Relaxed structures from a DFT study of interstitial Pd in AlSb (F-43m)

They can include metastable forms and reference structures, such as a clean host or a free molecule. Learned potentials proposed many of the starting structures, and made any amorphous part.

A periodic cell (Al27PdSb27, charge -2), relaxed in DD-RSH-CAM:
55
Lattice="9.2372 0 -9.2372 0 9.2372 -9.2372 9.2372 9.2372 0" pbc="T T T"
Sb 13.897 13.867 -17.063
Sb 10.815 10.759 -16.956
Sb 16.973 16.91 -16.972
Al 6.204 9.233 -15.439
Al 9.246 12.28 -15.429
Al 12.403 15.317 -15.405
Al 14.653 13.049 -14.659
Sb 10.782 7.694 -13.866
Sb 7.723 10.755 -13.867
Sb 17.07 13.836 -13.915
Sb 10.646 13.863 -13.854
Sb 13.878 17.057 -13.873
Sb 13.821 10.678 -13.811
Pd 13.232 14.419 -13.233
Al 15.411 15.295 -12.418
Al 9.237 9.206 -12.287
Al 6.174 12.295 -12.316
Al 12.33 12.291 -12.321
Sb 10.778 4.609 -10.778
Sb 7.643 7.659 -10.816
Sb 13.862 7.694 -10.785
Sb 4.667 10.741 -10.754
Sb 10.756 10.781 -10.757
Sb 16.962 10.755 -10.813
Sb 7.734 13.816 -10.77
Sb 10.82 16.904 -10.814
Sb 13.863 13.859 -10.64
Al 9.248 6.194 -9.255
Al 3.117 12.302 -9.271
Al 9.28 18.445 -9.276
Al 3.092 6.162 -9.179
Al 12.287 9.209 -9.239
Al 6.313 9.3 -9.174
Al 9.165 12.189 -9.161
Al 15.436 12.277 -9.243
Sb 7.722 4.612 -7.719
Sb 4.671 7.733 -7.723
Sb 10.803 7.669 -7.652
Sb 13.87 10.752 -7.723
Sb 10.777 13.814 -7.733
Sb 7.518 10.971 -7.509
Al 9.177 9.301 -6.304
Al 0.066 6.136 -6.198
Al 6.175 6.159 -6.172
Al 3.106 9.201 -6.165
Al 12.322 12.292 -6.172
Sb 7.728 7.728 -4.665
Sb 10.766 10.736 -4.661
Sb 4.638 4.601 -4.636
Al 3.103 0.042 -3.094
Al 3.089 6.141 -3.092
Al 9.181 6.165 -3.082
Al 6.171 9.194 -3.102
Al 9.28 12.295 -3.117
Al 6.194 6.142 -0.067

A periodic cell (Al27PdSb27, charge +4), relaxed in DD-RSH-CAM:
55
Lattice="9.2372 0 -9.2372 0 9.2372 -9.2372 9.2372 9.2372 0" pbc="T T T"
Al 9.213 9.313 -18.367
Sb 13.847 13.837 -16.971
Sb 10.812 10.789 -16.91
Sb 16.924 16.879 -16.946
Al 6.255 9.306 -15.412
Al 9.247 12.314 -15.384
Al 15.35 12.31 -15.42
Sb 13.817 16.901 -14.031
Sb 10.777 7.672 -13.854
Sb 13.854 10.734 -13.883
Sb 16.899 13.83 -13.894
Sb 7.72 10.783 -13.819
Sb 10.776 13.85 -13.847
Al 12.259 12.232 -12.374
Al 9.246 3.087 -12.298
Al 6.203 6.163 -12.261
Al 9.243 9.208 -12.329
Al 15.362 9.218 -12.325
Al 3.102 9.286 -12.276
Pd 12.966 16.037 -11.671
Sb 10.775 4.611 -10.794
Sb 7.706 7.694 -10.757
Sb 13.837 7.681 -10.793
Sb 10.749 10.735 -10.774
Sb 4.628 10.786 -10.767
Sb 16.923 10.751 -10.817
Sb 13.849 13.664 -10.811
Sb 7.662 13.838 -10.782
Sb 10.604 16.927 -10.835
Al 9.238 6.141 -9.264
Al 12.308 9.217 -9.266
Al 9.217 12.315 -9.279
Al 3.121 6.183 -9.204
Al 6.156 9.245 -9.246
Al 6.255 3.041 -9.123
Sb 7.73 4.633 -7.662
Sb 4.634 7.698 -7.695
Sb 10.741 7.697 -7.737
Sb 13.819 10.741 -7.702
Sb 7.686 10.783 -7.709
Sb 10.759 13.834 -7.745
Al 12.238 6.11 -6.254
Al 3.099 3.09 -6.156
Al 6.131 6.144 -6.162
Al 0.018 6.17 -6.151
Al 3.066 9.206 -6.157
Al 9.201 9.219 -6.193
Sb 7.651 7.7 -4.654
Sb 10.744 10.737 -4.664
Sb 4.602 4.61 -4.622
Al 9.138 6.121 -3.154
Al 6.136 3.09 -3.099
Al 3.073 6.151 -3.088
Al 3.061 3.089 -0.027
Al 6.127 6.16 -0.032

A periodic cell (Al27PdSb27, charge +3, net moment 1 μB), relaxed in DD-RSH-CAM:
55
Lattice="9.2372 0 -9.2372 0 9.2372 -9.2372 9.2372 9.2372 0" pbc="T T T"
Sb 13.843 13.834 -16.976
Sb 10.812 10.794 -16.9
Sb 16.929 16.89 -16.94
Al 9.259 12.333 -15.371
Al 15.355 12.312 -15.422
Sb 13.854 16.91 -14.033
Sb 10.776 7.67 -13.859
Sb 13.851 10.741 -13.882
Sb 16.907 13.814 -13.88
Sb 7.732 10.791 -13.816
Sb 10.791 13.873 -13.835
Al 12.273 12.246 -12.358
Al 6.174 6.178 -12.305
Al 3.094 9.242 -12.296
Al 9.243 9.204 -12.323
Al 15.366 9.225 -12.322
Pd 12.949 16.012 -11.688
Sb 10.771 4.602 -10.795
Sb 7.691 7.688 -10.773
Sb 13.837 7.682 -10.795
Sb 10.751 10.74 -10.776
Sb 4.616 10.758 -10.781
Sb 16.923 10.752 -10.802
Sb 13.861 13.673 -10.781
Sb 7.654 13.836 -10.784
Sb 10.603 16.921 -10.788
Al 9.232 6.145 -9.27
Al 15.367 6.165 -9.262
Al 12.311 9.223 -9.263
Al 9.213 12.315 -9.275
Al 3.085 6.188 -9.228
Al 6.157 9.243 -9.244
Al 9.21 0.093 -9.139
Al 6.25 3.054 -9.139
Sb 7.733 4.636 -7.662
Sb 4.622 7.69 -7.709
Sb 10.741 7.697 -7.742
Sb 13.833 10.748 -7.707
Sb 7.688 10.78 -7.708
Sb 10.763 13.817 -7.732
Al 12.257 6.129 -6.254
Al 6.253 0.092 -6.181
Al 3.086 3.075 -6.157
Al 6.126 6.148 -6.168
Al 0.009 6.16 -6.155
Al 3.073 9.205 -6.159
Al 9.207 9.225 -6.187
Sb 7.649 7.699 -4.654
Sb 4.602 4.603 -4.627
Sb 10.76 10.723 -4.642
Al 0.005 3.072 -3.074
Al 6.129 3.08 -3.094
Al 3.073 6.145 -3.088
Al 9.137 6.134 -3.135
Al 3.065 3.076 -0.032

A periodic cell (Al27PdSb27, charge +2, net moment 2 μB), relaxed in DD-RSH-CAM:
55
Lattice="9.2372 0 -9.2372 0 9.2372 -9.2372 9.2372 9.2372 0" pbc="T T T"
Sb 13.829 13.899 -16.968
Sb 10.767 10.772 -16.934
Sb 16.96 16.966 -16.926
Al 6.177 9.246 -15.379
Al 9.263 12.326 -15.382
Al 15.358 12.351 -15.437
Al 12.354 15.399 -15.335
Sb 10.763 7.707 -13.87
Sb 7.706 10.796 -13.852
Sb 13.805 10.823 -13.905
Sb 16.886 13.896 -13.908
Sb 10.77 13.877 -13.842
Sb 13.869 16.967 -13.833
Al 15.395 9.339 -12.416
Al 6.144 6.168 -12.311
Al 12.301 6.188 -12.343
Al 9.241 9.246 -12.313
Al 6.173 12.328 -12.296
Al 12.311 12.348 -12.311
Sb 10.753 4.479 -10.795
Sb 7.686 7.706 -10.795
Sb 13.993 7.731 -10.775
Sb 4.625 10.772 -10.792
Sb 10.768 10.8 -10.791
Sb 16.925 10.788 -10.777
Sb 7.715 13.876 -10.789
Sb 13.849 13.872 -10.777
Sb 10.778 16.95 -10.778
Pd 11.563 6.912 -9.981
Al 9.207 6.181 -9.257
Al 12.307 9.291 -9.259
Al 15.385 12.34 -9.253
Al 3.072 6.171 -9.245
Al 6.143 9.23 -9.248
Al 3.103 12.28 -9.217
Al 9.246 12.348 -9.246
Al 6.22 15.4 -9.205
Sb 7.655 10.822 -7.753
Sb 7.713 4.614 -7.68
Sb 4.61 7.701 -7.71
Sb 13.874 10.777 -7.675
Sb 10.778 13.872 -7.706
Sb 10.777 7.728 -7.556
Al 3.064 3.106 -6.167
Al 0.007 6.17 -6.173
Al 6.143 6.184 -6.17
Al 3.069 9.229 -6.175
Al 9.142 9.339 -6.158
Sb 4.632 4.616 -4.602
Sb 7.684 7.704 -4.632
Sb 10.778 10.787 -4.63
Al 9.139 12.317 -3.182
Al 3.064 0.014 -3.075
Al 9.241 6.196 -3.078
Al 0.005 0.014 -0.017
